First-principles data

## B5PAs3Sb [No. 160], +1% biaxial strain parallel to (10-10)
DFT (PBEsol) results
V/N: 14.3 Å³/atom

## Yb2O2S [No. 164], under 3 GPa pressure
hybrid DFT (HSE06) results
V/N: 14.9 Å³/atom

## C15H10O2 [P-1], at 0.5 GPa
PET-OMat-S+D3(BJ) (machine-learned potential) results
V/N: 8.8 Å³/atom
experiment: C15H10O2 (P-1) at ambient pressure: volume = 9.78 Å³/atom (296 K, diffraction)

## BaCdAu2As2 [P-3m1]
DFT (r2SCAN) results
V/N: 23.4 Å³/atom

## Ba3Ga2Ge2 [No. 71], -1.2% biaxial strain parallel to (001)
MACE-MPA-0 (machine-learned potential) results
V/N: 30.9 Å³/atom

## Ba3W2O9 [No. 166]
DFT (PBEsol) results
V/N: 13.9 Å³/atom
experiment: Ba3W2O9 (R-3c): volume = 14.80 Å³/atom (diffraction)

## InAl2BN4 [No. 8]
DFT (PBEsol) results
V/N: 10.5 Å³/atom

## CdCN2 [No. 194]
DFT (PBEsol) results
V/N: 13.1 Å³/atom
experiment: CdCN2 (R-3m): volume = 13.10 Å³/atom (diffraction)

## In3Al3As4Sb2 [No. 8]
DFT (r2SCAN) results
V/N: 27.7 Å³/atom

## KMnVF6 [P312], -1% biaxial strain in the (0001) plane
hybrid DFT (HSE06) results
V/N: 16.2 Å³/atom

## Pb3CdSnTe5 [No. 160], +0.8% biaxial strain parallel to (0001)
DFT (r2SCAN) results
V/N: 33.2 Å³/atom

## MgAg2HfSe4 [No. 82]
BEEF-vdW results
V/N: 28.6 Å³/atom

## TiSe [No. 62], ε_[001] = +0.8%, uniaxial
DFT (r2SCAN) results
V/N: 17.6 Å³/atom
experiment: unstrained TiSe (Pnma): volume = 17.56 Å³/atom (diffraction)

## TaNb2 [No. 65]
SevenNet-l3i5 (machine-learned potential) results
V/N: 18.3 Å³/atom

## ordered Cd0.75Hg0.25S [No. 25]
DFT (PBEsol) results
V/N: 25.0 Å³/atom

## Ni4Al [No. 87]
EAM (force field) results
V/N: 11.8 Å³/atom

## Cu2IrAl3 [No. 123]
DFT (PBEsol) results
V/N: 13.1 Å³/atom

## Sn3CdO4 [No. 166]
DFT (r2SCAN) results
V/N: 15.6 Å³/atom

## BaSrCoVO6 [No. 216]
PET-OMat-S (machine-learned potential) results
V/N: 11.9 Å³/atom

## SmBi2O4Cl [No. 123]
hybrid DFT (HSE06) results
V/N: 17.1 Å³/atom
experiment: volume = 16.90 Å³/atom (diffraction)

## TiVCSi [No. 164]
PET-OMAD-S (machine-learned potential) results
V/N: 11.8 Å³/atom

## Pb2CdBeSe4 [No. 156]
DFT (PBEsol) results
V/N: 28.8 Å³/atom

## ordered MgS0.5Se0.5 [No. 141]
DFT (r2SCAN) results
V/N: 19.0 Å³/atom

## Hf4FeCu3 [Pmmm], +1.6% biaxial strain in the (001) plane
DFT (PBEsol) results
V/N: 16.2 Å³/atom

## α-TiCr2
DFT (PBEsol) results
V/N: 13.0 Å³/atom
experiment: TiCr2 (P63/mmc): volume = 14.05 Å³/atom (diffraction)

## BaBiAsO6 [P312]
hybrid DFT (HSE06) results
V/N: 15.4 Å³/atom

## Sc4AuAg2In [No. 166]
DFT (r2SCAN) results
V/N: 20.4 Å³/atom

## CaTcF6 [No. 225]
WC results
V/N: 17.8 Å³/atom

## SeS2 [No. 166]
optPBE-vdW results
V/N: 22.6 Å³/atom

## Mo2GaC [No. 187]
MACE-MPA-0 (machine-learned potential) results
V/N: 12.8 Å³/atom

## W2MoCo2Ni7 [No. 12], -4.5% biaxial strain parallel to (010)
DFT (PBEsol) results
V/N: 11.2 Å³/atom

## VPd3 [No. 194]
hybrid DFT (HSE06) results
V/N: 15.0 Å³/atom
experiment: VPd3 (I4/mmm): volume = 14.34 Å³/atom (diffraction)